Calculated properties

## Ge1 Ir1 S1 (space group P21/c)
HSE06 results
computed energy gap: 0.74 eV

## La2 Se1 Sn1 (space group R-3m), temperature: 300
Boltzmann equation in r²SCAN results
mode-averaged phonon linewidth normalized by frequency at 300 K with the r2SCAN meta-GGA: 0.7 %
fraction of the phonon thermal conductivity carried by interband tunneling at 300 K (r2SCAN BTE): 0.95 %

## B1 Ho4 S3 (space group R-3m), (01-15) surface
r2SCAN results
E_vac − E_F: 2.48 eV

## Mg3 Ni1 O4 (space group Pm-3m), temperature: 300, mass of: Ni, mass: 24.3
Boltzmann equation in the hybrid HSE06, with Ni's mass set to 24.3 results
average phonon linewidth-to-frequency ratio at 300 K from the HSE06 Boltzmann transport equation with the mass of one element altered: 0.70 %
relative coherence contribution to the lattice thermal conductivity at 300 K (BTE, HSE06, mass of one element modified): 2.00 %
relative contribution of four-phonon processes to the scattering of heat-carrying modes at 300 K, from the HSE06 Boltzmann transport equation with the atomic mass of one element modified: 9.0 %
phonon mean free path at 50% cumulative lattice thermal conductivity at 300 K (BTE, HSE06, one element's mass changed): 72.8 nm

## Bi3 La4 Te1 (space group I4/mmm), gap: HSE06, wavelength: 193, period: 100, width: 30, height: 150
Meep, on PBEsol results
wire-grid polarizer extinction ratio at 193 nm: 14.7 dB
transmission of the wire grid at 193 nm: 30 %

## Al2 Mn1 Si1 (space group P63/mmc)
r2SCAN results
modulus of rigidity (G): 86 GPa
modulus of elasticity in tension: 211 GPa

## B1 Ba1 F2 Ga1 O3 (space group P-62c)
r2SCAN results
volume: 12.4 Å³/atom
measured: B1 Ba1 F2 Ga1 O3 (P63/m): volume = 12.54 Å³/atom (diffraction)

## Ag3 Cl7 Pb2 (space group Cm)
DD-r²SCANH with spin-orbit coupling results
computed energy gap: 3.82 eV